First-principles data

MgZn2Te3 (space group Imm2); r2SCAN; bulk modulus: 45 GPa
ZrTa2C3 (space group C2/m, #12); r2SCAN; bulk modulus: 302 GPa
Pt2Tl3 (space group R-3c, #167); r2SCAN; bulk modulus: 71 GPa
Zr2TiSi2 (space group P4/mbm, #127); r2SCAN; bulk modulus: 140 GPa
CdZr4N3 (space group P63/mmc); r2SCAN; bulk modulus: 173 GPa
CuGeO3 (space group P-1); r2SCAN+U+rVV10; bulk modulus: 188 GPa [experiment: CuGeO3 (Pmma): bulk modulus = 40 GPa (energy-dispersive synchrotron X-ray diffraction)]
BiInS2 (space group R-3m, #166); r2SCAN; bulk modulus: 40 GPa
KCu4AsS4 (space group P21, #4); r2SCAN; bulk modulus: 47 GPa
Cu2Al2TeS3 (space group C2, #5); r2SCAN+rVV10; bulk modulus: 80 GPa
TlY6S4 (space group Cmcm, #63); r2SCAN; bulk modulus: 83 GPa
La3VO6 (space group Cmc21, #36); r2SCAN; bulk modulus: 119 GPa
Rb2B2Se7 (space group C2/c, #15); r2SCAN; bulk modulus: 15 GPa
Zr4C3N (space group R-3m); r2SCAN+rVV10; bulk modulus: 241 GPa
Hf11TiO12N8 (space group Pmm2); r2SCAN; bulk modulus: 192 GPa
beta-La2WO6 (space group P212121, #19); r2SCAN; bulk modulus: 130 GPa
Cs2Mg3SnP4 (space group Ibam); r2SCAN; bulk modulus: 27 GPa
Sr5Ge2N6 (space group C2/c, #15); r2SCAN; bulk modulus: 82 GPa
Cd3SiO5 (space group P4/nmm); r2SCAN+rVV10; bulk modulus: 145 GPa
SrCu2Zn3 (space group Cmcm, #63); r2SCAN; bulk modulus: 71 GPa
rhombohedral chromic bromide; r2SCAN+rVV10; bulk modulus: 22 GPa [experiment: bulk modulus = 23 GPa (rhombohedral layered, ambient-pressure phase, 300 K, high-pressure X-ray powder diffraction)]
Ba3Al2P4 (space group Pnma, #62); r2SCAN; bulk modulus: 45 GPa
Ti4PN2 (space group Cmcm, #63); r2SCAN; bulk modulus: 214 GPa
Ti3AgN (space group Cmcm, #63); r2SCAN; bulk modulus: 154 GPa
Mn2Ni (space group Immm, #71); r2SCAN+rVV10; bulk modulus: 117 GPa
fluorite-type PtSn2 (space group Fm-3m); LDA; bulk modulus: 114 GPa
Ca2LaTaO6 (space group Pc, #7); r2SCAN; bulk modulus: 140 GPa
LaPt3Ga2 (space group P6/mmm, #191); r2SCAN; bulk modulus: 160 GPa
BaIn2O4 (space group Pnma, #62); r2SCAN; bulk modulus: 139 GPa
Hg2Cd2ZnTe5 (space group I-4m2, #119); r2SCAN+rVV10; bulk modulus: 45 GPa
Ga7SbSi8O28 (space group P1, #1); r2SCAN; bulk modulus: 118 GPa
orthorhombic molybdic anhydride; r2SCAN+rVV10; bulk modulus: 61 GPa
Ti5Te4 (space group I4/m, #87), spin-paired calculation; r2SCAN+rVV10; bulk modulus: 75 GPa